DFT results

According to rev-vdW-DF2, PtN6H12O4 (space group C2/m, No. 12) (remark: doubtful: the cells may be in different spin or electronic states, so their differences needn't come from the stated change) has a ΔH_f of -0.35 eV/atom.
At the GGA-PBE level, NbVO5 (space group Cm) (-3.6% biaxial strain in the (001) plane) (remark: doubtful) shows a hole eff. mass (directional harmonic avg.) of 1.914 m₀.
According to vdW-DF-C09, MnTe (space group P6_3/mmc, No. 194) (remark: not the ground state; without LO-TO splitting) has a top zone-centre optical mode of 187 cm⁻¹. When MnTe (F-43m) is measured, the highest zone-centre phonon is 190 cm⁻¹ (film, 17 K, Raman scattering).
At the MACE-MPA-0 (machine-learned potential) level, NbZrTa2Si8 (space group Amm2) shows an atomic volume of 15.2 Å^3/atom.
According to GGA-PBEsol, orthorhombic NbKO3 (initial space group Amm2) has a ΔH_f of -2.61 eV/atom. As measured, it has a formation enthalpy of -1336 kJ/mol (orthorhombic perovskite, powder, 298 K, oxide melt solution calorimetry with thermochemical cycle).
According to GGA-PBE, Fe2Ta4S5Se5 (space group Cm) (no spin) (remark: doubtful: it includes the strain energy of another functional's geometry) has a ΔE relative to the FM-initialized calculation of 31.96 meV per Fe atom.
According to GGA-PBE, MoW3 (space group P2/m, No. 10) has a theoretical bandgap of 0.00 eV.
According to WC, marcasite FeS2 has an electron effective mass of 1.46 m₀.
According to GGA-PBEsol, Li2CeP2 (space group P4/nmm, No. 129) has an atomic volume of 16.5 Å^3/atom.
At the LDA level, GaLiSTe (space group P3m1, No. 156) shows a density of states within about 0.2 eV of the Fermi energy of 0.254 states/eV per atom and an average band velocity magnitude at E_F of 4.919 10⁵ m/s.
According to PET-OMat-S (machine-learned potential), GeSiN2O (space group P21) (+1.2% biaxial strain in the (001) plane) has a strain-induced change in total energy of 3.127 meV atom⁻¹ and a mean in-plane stress σ_∥ (positive = tensile) of 3.121 GPa.
At the SevenNet-0 (machine-learned potential) level, AlInO3 (space group R3c, No. 161) shows an elastic constant C44 of 71.99 GPa.
At the r2SCAN+D3(BJ) level, TiZrSe4 (space group P2/m, No. 10) (biaxial ε_∥ = -1.5%, (100) plane) shows an atomic volume of 23.1 Å^3/atom. Experimentally, unstrained TiZrSe4 (P2/m) has a volume of 23.13 Å³/atom (diffraction).
According to GGA-PBE, MgTiO3 (space group C2/m) (+3% biaxial strain in the (001) plane, other dimensions held) has an electron effective mass of 4.56 m₀.
According to r²SCAN, Ga5AlAs6 (space group Cm) has a minimum first-shell coordination distance d_min of Ga of 2.448 angstrom and a longest Ga–X distance (X = first-shell neighbor) of 2.465 angstrom.
According to GGA-PBE, zinc blende GaAs has a Poisson's ratio (Voigt–Reuss–Hill average) of 0.228, a Vickers hardness H_V from an empirical formula of 6.019 GPa, an isotropic aggregate V_P of 4.750 km s⁻¹, a shear sound speed (polycrystalline) of 2.818 km s⁻¹ and a Debye temperature Θ_D from the average sound velocity of 322.4 K. In experiments on GaAs (F-43m), the Poisson's ratio is 0.23, the microindentation hardness is 7.5 GPa, the longitudinal speed of sound is 5.2 km/s (293 K), the transverse speed of sound is 3.35 km/s (single crystal, 300 K, piezoelectrically active shear mode) and the Debye temperature is 360 K (300 K).
According to GGA-PBE, AlScN2 (space group I4_1/amd, No. 141) has a density ρ of 4.101 g cm⁻³, a mean nearest-neighbor separation of 2.051 angstrom, an a of 4.389 angstrom, a lattice parameter c of 8.405 angstrom and a shortest interatomic distance involving Al of 2.003 angstrom.
According to GLLB-SC, SnPbSSe (space group Amm2, No. 38) (uniaxial strain ε = -2% along [100]) has a theoretical lowest direct bandgap of 1.341 eV.
According to GW (G0W0@PBE), ZnSiN2 (space group P3m1, No. 156) (biaxial ε_∥ = +2.4%, (0001) plane) has a theoretical bandgap of 1.47 eV.
According to GGA-PBEsol, KNaTa2S6 (space group P4/mmm) (at 4 GPa) has an atomic volume of 21.2 Å^3/atom.
According to r²SCAN, NbLaO4 (space group P-4m2, No. 115) (remark: without LO-TO splitting) has a top zone-centre optical mode of 642 cm⁻¹. In the lab, NbLaO4 (C2/c) shows a highest zone-centre phonon of 803 cm⁻¹ (at room temperature, by Raman spectroscopy, on a polycrystal).
According to PET-OMat-S (machine-learned potential), SnSi2Ge3 (space group P3m1, No. 156) (biaxial ε_∥ = -1.6%, (11-20) plane) has a strain-induced change in total energy of 5.226 meV atom⁻¹ and a mean in-plane stress σ_∥ (positive = tensile) of -2.146 GPa.
According to LDA, ZrSr2GeO6 (space group Pmm2, No. 25) (remark: doubtful: it includes the strain energy of another functional's geometry) has a ΔH_f of -3.14 eV/atom.
At the HSE06@PBE level, SnCd2MgO4 (space group Amm2, No. 38) (+2% strain along the [010] axis, no transverse cell relaxation) shows a theoretical bandgap of 1.30 eV.